Simulation summary

CuInSn in P4mm, at 4 GPa by PET-OMAD-S (machine-learned potential) => volume per atom 19.2 Å³ per atom
LuFeC2 in P4/nmm, No. 129 by OFR2 => magnetic moment 0.22 μ_B/atom
post-perovskite MgSiO3, under biaxial strain of -2% in the (001) plane by DFT-HSE06 => volume per atom 7.8 Å³ per atom [measured: unstrained MgSiO3 (Pbca): volume 10.41 Å³/atom (diffraction)]
Sc4CSeS2 in P-1, No. 2 by DFT-r2SCAN => lattice parameter a 7.180 Å, b-axis lattice constant 7.265 Å, cell parameter along the c axis 7.326 Å, mass per unit volume 4.058 g/cm^3, avg. NN distance rNN 2.454 Å, minimum distance from C to its nearest neighbors 2.305 Å
HfPtSe2Te2 in P-3m1, No. 164 by r2SCAN+rVV10 => near-Fermi-level density of states (DOS, window half-width ≈ 0.2 eV) 0.169 states/eV per atom
In8Pb2AsP3 in Pm by DFT-HSE06 => formation enthalpy -0.06 eV per atom
ordered InP0.8Sb0.2 in I-4m2, No. 119, ε_[001] = +1.5%, uniaxial by PET-MAD-S 1.6 (machine-learned potential) => volume per atom 27.5 Å³ per atom
MgLa2TaO6 in R-3, No. 148 by PET-OMat-S (machine-learned potential) => volume per atom 12.9 Å³ per atom
Ba4ZnCd in P4/nmm by DFT-PBEsol => lattice parameter a 4.126 Å, cell parameter along the c axis 29.37 Å, mass per unit volume 4.829 g/cm^3, avg. NN distance rNN 3.486 Å
CoCu3 in I4/mmm, No. 139 by DFT (LDA) => wavenumber of the lowest-lying optical phonon at the Brillouin zone centre (negative if imaginary) 198.2 cm^-1
In3As2Sb in P-3m1, No. 164 by DFT-r2SCAN => near-Fermi-level density of states (DOS, window half-width ≈ 0.2 eV) 0.440 states/eV per atom
Ca2Ta2O7 in Fd-3m, -1% uniaxial strain along [110] by DFT-HSE06 => mass per unit volume 6.503 g/cm^3, avg. NN distance rNN 2.046 Å, minimum distance from O to its nearest neighbors 1.959 Å, longest center-to-vertex distance in the O coordination polyhedron 2.261 Å, strain averaged over the two transverse directions 0.229 %
Ti3SiB in Cmcm, No. 63, lattice fixed to that of Ti3SiC by SevenNet-l3i5 (machine-learned potential) => polycrystalline shear modulus in the Voigt-Reuss-Hill approximation 51.52 GPa, modulus of elasticity (Hill average) 139.2 GPa, Poisson's ratio (Hill) 0.351, polycrystalline longitudinal sound velocity 7.101 km s⁻¹, isotropic aggregate VS 3.401 km s⁻¹, elastic Debye temperature θD 476.9 K
AgScSeS in R3m, No. 160 by DFT-HSE06 => computed direct gap Eg,dir 2.733 eV, hole conductivity effective mass (directional harmonic mean) 0.325 mₑ
Ag2CdSnSe3Te in Cm, No. 8 by MACE-MPA-0+D3(BJ) (machine-learned potential) => incompressibility 44 GPa
HfSn2ZrSe8 in P3m1, No. 156 by r2SCAN+rVV10 => mass per unit volume 6.074 g/cm^3, avg. NN distance rNN 2.697 Å, lattice parameter a 3.799 Å, cell parameter along the c axis 24.91 Å, average nearest-neighbor distance at the 6-coordinate Zr site 2.695 Å
SnGe4S3Te2 in R3m, No. 160 by DFT-r2SCAN => electron effective mass m* 0.26 mₑ
MgSnS2 in P4/nmm, No. 129 by N12-SX => computed Eg 1.21 eV
B20 CrSi, under biaxial strain of -1.5% in the (110) plane by DFT-r2SCAN (remark: doubtful: the average over energy may be far from the value at the Fermi level itself, and can even change the other way) => near-Fermi-level density of states (DOS, window half-width ≈ 0.2 eV) 0.952 states/eV per atom
BaAuAg in C2/m, No. 12, ε_[100] = -0.75%, uniaxial by DFT-PBEsol => near-Fermi-level density of states (DOS, window half-width ≈ 0.2 eV) 0.401 states/eV per atom, elastic strain energy 0.201 meV/atom, uniaxial stress (+ tensile, − compressive) -0.350 GPa
In3AuAl3Ge2 in P-62m, No. 189, under biaxial strain of -1.2% in the (10-10) plane by DFT-HSE06 => volume per atom 19.9 Å³ per atom
AgZnSbO4 in I-4 by DFT-HSE06 => mass per unit volume 5.018 g/cm^3, avg. NN distance rNN 1.967 Å, lattice parameter a 5.226 Å, average nearest-neighbor distance at the 4-coordinate Sb site 1.882 Å
LaAlGeN2O2 in P3m1, No. 156 by B3PW91 => computed direct gap Eg,dir 2.742 eV
V3GaC in Cmcm, No. 63 by DFT-r2SCAN => volume per atom 12.0 Å³ per atom
VSe in P63/mmc, +1% biaxial strain in the (0001) plane by DFT-r2SCAN (remark: not the ground state) => volume per atom 19.5 Å³ per atom [measured: unstrained VSe (P63/mmc): volume 16.59 Å³/atom (diffraction)]
CsRbIrCl4Br2 in I-4m2, No. 119, biaxially strained by +3.6% in the (001) plane, cell otherwise fixed by DFT-r2SCAN => magnetic moment 0.11 μ_B/atom
Ti3Te in Pm-3n, No. 223, ε_[001] = +2%, uniaxial by DFT-r2SCAN => volume per atom 17.5 Å³ per atom
TaAsSe in P4/nmm, No. 129 by DFT-HSE06 => computed Eg 0.00 eV
Ca5Cd4Al in P4/mmm, No. 123 by rev-vdW-DF2 (remark: doubtful) => near-Fermi-level density of states (DOS, window half-width ≈ 0.2 eV) 0.624 states/eV per atom
Y5ScGa2O2 in Amm2, No. 38, +4.5% [010]/[100] shear strain by BLYP => near-Fermi-level density of states (DOS, window half-width ≈ 0.2 eV) 0.754 states/eV per atom
FePt6Ag in P4/mmm, No. 123 by SevenNet-l3i5 (machine-learned potential) => single-crystal elastic constant C44 76.97 GPa, Poisson's ratio (Hill) 0.368, polycrystalline longitudinal sound velocity 4.062 km s⁻¹, isotropic aggregate VS 1.858 km s⁻¹, elastic Debye temperature θD 250.8 K
GdAuAl4Ge2 in R-3m, No. 166 by DFT-r2SCAN => magnetic moment 0.90 μ_B/atom